formula	space group	case	functional	remark	result	measured
β-GaSe	-	isolated sheet, 1 layer	DFT (LDA)	-	ionization energy 6.08 eV	GaSe (P-6m2): ionisation energy 5.4 eV (ultraviolet photoemission in ultrahigh vacuum)
Ag2Sb2TeSe3	I4/mmm, No. 139	-	DFT (LDA)	doubtful: it includes the strain energy of another functional's geometry	formation energy from the elements -0.07 eV/atom	-
ThGeSe	I4/mmm, No. 139	neutral Ge-on-Se antisite defect, 30-atom cell, from the pure elements	PET-OMat-S (machine-learned potential)	-	defect formation enthalpy ΔHf 2.89 eV	-
defect chalcopyrite ZnGa2Te4	I-4	-	DFT-PBEsol	doubtful	static dielectric constant 13.7	-
rock-salt SnAs	-	-	DFT-r2SCAN	doubtful	electronic DOS in a window of about ±0.4 eV centered on the Fermi energy 0.336 states/eV per atom	-
TaSi5C6	P3m1	Ga substituting for Si (site 4 of 5), 1 in 20	DFT-PBEsol	-	a-axis lattice constant 3.130 Å; unit-cell edge length c 15.63 Å; average of the 4 shortest interatomic distances from the doping site 1.996 Å; volume change per atom 0.780 %	-
Cd3ZnS2Se2	Pm, No. 6	In dopant on a Cd site (site 3 of 3), 1 in 12	RPBE	doubtful: it includes the strain energy of another functional's geometry	substitution energy 0.78 eV	-
MoReS4	C2/m, No. 12	isolated sheet, 2 layers	DFT (LDA)	-	work function 4.69 eV	-